## rhombohedral Sb4Se3 [R-3m], Te substituting for Se (site 3 of 3), dopant: Te, 5.56%
LDA results
density of states N(E) averaged over approximately E_F ± 0.4 eV: 0.127 states/eV per atom

## orthorhombic bismuth vanadate (BiVO4) [Pbcn], (0 1 0) face, slab thickness = 5.9 Å
r2SCAN+rVV10 results
surface energy γ: 0.48 J m⁻²

## (0 0 1)-oriented tetragonal Mg2PdSn2 surface [I4_1/amd], slab thickness = 9.8 Å
vdW-DF2 results
remark: doubtful
density of states N(E) averaged over approximately E_F ± 0.2 eV: 0.461 states/eV per atom

## monoclinic In3GaAl2P6 [Pm], neutral P monovacancy (site 5 of 6), 24-atom supercell, elemental reference states
WC results
remark: doubtful: it includes the strain energy of another functional's geometry
formation energy: 2.98 eV

## (0 1 0)-oriented monoclinic ordered In0.2Ga0.6Al0.2P surface [Cm], slab thickness = 3.9 Å
HSE06 results
E_vac − E_CBM: 3.46 eV

## orthorhombic YAuGe [Cmcm]
r2SCAN results
calculated E_gap: 0.00 eV
experiment: YAuGe (P63mc): band gap 0 eV (a metal, no gap)

## (0 1 0)-oriented monoclinic Pb5SnTe6 surface [C2/m], slab thickness = 13.6 Å
r2SCAN results
IP: 4.65 eV

## monoclinic ordered Hf0.8Zr0.2S1.6Te0.4 [C2/m]
r2SCAN+D3(BJ) results
formation energy per atom: -1.69 eV per atom

## Y2CrMnO6 [P21/c], (010) surface, 11.3 Å film
r2SCAN results
remark: not the ground state
E_vac − E_CBM: 3.89 eV

## rhombohedral ordered Sn0.5Ge0.5Se0.25Te0.75 [R3m], Au substituting for Ge (next to 3 Se and 3 Te), 1/8 substitution
HSE06 results
remark: doubtful: it includes the strain energy of another functional's geometry
substitutional energy: 0.50 eV

## Ti2As, (001)-oriented film, thickness of about 14 Å, with substitution of the outermost Ti by Nb
r2SCAN results
work function: 3.37 eV

## V2SeS [Pmc21]
r2SCAN results
optical reflectivity at a wavelength of 589 nm: 48.77 %
refractive index at 589 nm: 3.327
refractive index at 193 nm: 2.018
extinction coefficient k at 193 nm: 2.245

## orthorhombic chromium antimony trisulfide (CrSbS3) [Pnma], Br substituting for S (next to 2 Cr and 1 Sb), 1/24 substitution
LDA results
remark: doubtful: it includes the strain energy of another functional's geometry
substitutional energy: 0.26 eV

## rubidium superoxide (RbO2), (100)-oriented film, thickness of about 10 Å, with substitution of the outermost Rb by Ba
PBEsol results
density of states N(E) averaged over approximately E_F ± 0.2 eV: 1.799 states/eV per atom

## (11-20)-oriented hexagonal PtPd3 surface [P-6m2], slab thickness = 4.1 Å
HSEsol results
calculated E_gap: 0.00 eV

## GaNbO4 [I41md], (110) surface, 9.3 Å film
HSE06 results
surface energy γ: 0.79 J m⁻²

## CaZn2Al2, (100)-oriented film, thickness of about 8 Å, with substitution of the outermost Al by Ge
SOGGA results
remark: doubtful
density of states N(E) averaged over approximately E_F ± 0.2 eV: 0.335 states/eV per atom

## tetragonal AgCu2PSe4 [I-42m], Co substituting for Cu, 1/8 substitution
mTASK results
calculated widest DOS gap near the Fermi level E_F: 0.831 eV
calculated HOMO-LUMO gap: 0.000 eV

## orthorhombic TaW3 [Immm]
r2SCAN+rVV10+SOC results
calculated E_gap: 0.00 eV

## cubic Ni3Sb [Pm-3n], neutral O interstitial, supercell size: 32 atoms, chemical potential limit: Sb-rich
PBEsol results
formation energy: -0.19 eV

## tetragonal Ta3W2Fe [P4/mmm], neutral Fe monovacancy, cell size N_atoms = 24
MS-B86bl results
density of states N(E) averaged over approximately E_F ± 0.4 eV: 0.703 states/eV per atom
spin polarisation in the vicinity of the Fermi level: 6.73 %
net μ_spin per cell: 1.303 Bohr magnetons
maximum local spin moment: 1.353 Bohr magnetons

## rhombohedral ordered Ba0.5Sr0.5SnF6 [R-3m]
mBEEF results
remark: doubtful: the cell and its end members may not have kept one structure
ΔH_mix relative to BaSnF6 (R-3m) and SrSnF6 (R-3m): -0.341 meV/atom

## (10-10)-oriented rhombohedral Cs5CuAs2 surface [R-3m], slab thickness = 7.1 Å
HSE06 results
calculated E_gap: 0.00 eV

## orthorhombic NiAg2Cu5 [Pmmm], Li substituting for Cu (next to 2 Ag and 10 Cu), 1/20 substitution
HSE06 results
density of states N(E) averaged over approximately E_F ± 0.4 eV: 0.263 states/eV per atom